DFT results

SbO$_2$(OH) (space group Fdd2, orthorhombic) by r2SCAN meta-GGA => atomic volume 14.0 Å³ per atom
Bi$_2$Se (space group P$\bar{3}$m1, trigonal) by r2SCAN+rVV10 => net spin moment 0.00 μB/atom
Zn$_2$Ge$_3$O$_8$ (space group P4$_3$32, cubic) by r2SCAN0 => net spin moment 0.00 μB/atom
Nb2Cr3Al (space group R-3m) by r2SCAN meta-GGA => K$_0$ 214 GPa
Ni$_2$Ru (space group Immm, orthorhombic) by r2SCAN meta-GGA => net spin moment 0.68 μB/atom
Sr$_3$GaGe$_3$ (space group Imm2, orthorhombic) by r2SCAN meta-GGA => net spin moment 0.00 μB/atom
beta-lithium orthotantalate by r2SCAN meta-GGA => K$_0$ 102 GPa
BaZnIn (space group C2/m, monoclinic) by r2SCAN meta-GGA => calculated energy gap 0.00 eV
Al$_2$TeSe$_2$ (space group I4$_1$md, tetragonal) by r2SCAN+rVV10 => r2SCAN phonon thermal conductivity in the a direction at 300 K from Boltzmann transport theory 3.68 W/m-K, b-axis κ$_l$ at T = 300 K obtained by solving the BTE with the r²SCAN functional 3.68 W/m-K, lattice thermal conductivity along [001] at 300 K obtained by solving the BTE with r2SCAN force constants 3.97 W/m-K, Λ$_{50}$ at 300 K (phonon BTE, r2SCAN) 161.1 nm, average lattice thermal conductivity κ$_L$ at 300 K without isotope scattering (Boltzmann transport equation, r2SCAN) 3.86 W/m-K, 4-phonon to total scattering rate ratio for heat-carrying modes (phonon BTE, r2SCAN, 300 K) 9.2 %
Cd$_5$OS$_4$ (space group Cmc2$_1$, orthorhombic) by r2SCAN, of the electrons alone, at long wavelengths => Δn 0.018, real part of the refractive index 2.366
Pt3Cu3Al2 (space group Pmmm) by DFT (PBEsol) => net spin moment 0.00 μB/atom
BaMg3SiN4 (space group Cm) by r2SCANh => atomic volume 13.0 Å³ per atom
Sc3ZrO (space group Cm) by r2SCAN meta-GGA => spectral width of the hyperbolic region 0.00 eV, chroma 2, lightness L* 77, a* value -1, b* (yellowness/blueness) 1, smallest principal value of ħω_p 0.90 eV
gadolinium scandate (space group Pnma, orthorhombic) by an independent-particle absorption spectrum (r2SCAN, shifted to HSE06's gap) => calculated absorption onset offset E$_{onset}$ − E$_g$ 0.10 eV, birefringence Δn at 589 nm 0.049, optical constant n at 589 nm 2.05 [lab value: GdScO3 (Pnma): refractive index = 2.17 (film, ellipsometry at 400 nm)]
Na$_2$AgP (space group Cmcm, orthorhombic) by phonons at Γ and the response to a field (r2SCAN) => ε$_s$ (AMSET input) 17.0, effective POP energy 25 meV
Cu$_2$Mg(PO$_4$)$_2$ (space group P2$_1$/c, monoclinic) by r2SCAN+U => G 45 GPa, Young's modulus 115 GPa
ZnZr6N4 (space group Cmcm), (130) surface by r2SCAN meta-GGA => vacuum work function 3.19 eV
Ag$_2$BeGeO$_4$ (space group I$\bar{4}$, tetragonal) by MPB, on r2SCAN with the gap of HSE06 => minimum wavelength for anomalous GVD in a waveguide 812 nm
BaSmCuS$_3$ (space group Cmcm, orthorhombic) by r2SCANh, of the electrons alone, at long wavelengths => Δn 0.169, real part of the refractive index 2.398
Y3Cu2Ga9 (space group Immm), (130) surface by r2SCAN meta-GGA => E$_{surf}$ 1.00 J m-2
CaHfNi$_2$ (space group Fm$\bar{3}$m, cubic) by r2SCAN meta-GGA => atomic volume 16.9 Å³ per atom
calcium metasilicate (space group P2$_1$/c, monoclinic) by HSE06 hybrid DFT => calculated direct band gap 6.75 eV
MgCd$_2$S$_3$ (space group Cmc2$_1$, orthorhombic), (100)-oriented surface by r2SCAN+rVV10 => IP 6.66 eV
BaY$_2$Si$_2$O$_7$F$_2$ (space group P$\bar{1}$, triclinic) by a photodiode's simulation (drift-diffusion, with HSE06's gap and AMSET on r2SCAN's bands) (remark: for evenly absorbed light, since the calculation absorbs none) => photodetector bandwidth 0.08 GHz, saturation current density J$_{sat}$ 22.0 A/cm²